DFT results

Formula	Space group	System	Theory	Remark	Volume per atom [Å^3/atom]	expt.
WC-type ruthenium monoboride	-	-	DFT-LDA	-	9.7	-
In3GaTe2Se2	Cm	-	rVV10	-	32.9	-
monoclinic strontium lead tin oxide Sr2PbSnO6	P21/c, #14	-	DFT (PBEsol)	-	14.0	-
MgCuAl	I4mm	-	hybrid DFT (HSE06)	-	16.0	-
LiCaCl3	R3c	-	rev-vdW-DF2	-	23.2	-
trigonal tin indium bismuth selenide SnInBiSe	P3m1, #156	-	r2SCAN+D3(BJ)	-	33.2	-
tetragonal V-Au compound VAu3	I4/mmm, #139	-	hybrid DFT (HSE06)	not the ground state	17.2	-
Sn2PbSi5	Cm	-	LAK	-	26.7	-
tetragonal AgHg2BSe4	I-4, #82	biaxial ε_∥ = -0.8%, (001) plane	optPBE-vdW	-	25.3	-
hexagonal InGaO3	P63/mmc, #194	-	optPBE-vdW	-	12.1	volume = 11.42 Å³/atom (diffraction)
pyrite-type SnO2	Pa-3	-	DFT (PBEsol)	-	11.1	SnO2 (P42/mnm): volume = 11.92 Å³/atom (diffraction)
orthorhombic ordered Ba0.5Sr0.5Sn0.5Ge0.5	Amm2, #38	-	HSE12s	-	34.4	-
monoclinic Ni-Ag compound NiAg3	C2/m, #12	-	EAM (force field)	-	15.9	-
MnP-type platinum monogermanide	-	biaxial ε_∥ = -0.75%, (100) plane	DFT (PBEsol)	-	16.1	unstrained PtGe (Pnma): volume = 16.14 Å³/atom (diffraction)
D022-MgAl3	-	-	AM05	-	17.4	-
rhombohedral TiF (titanium monofluoride)	R-3m, #166	-	HSE06+D3(BJ)	-	12.5	-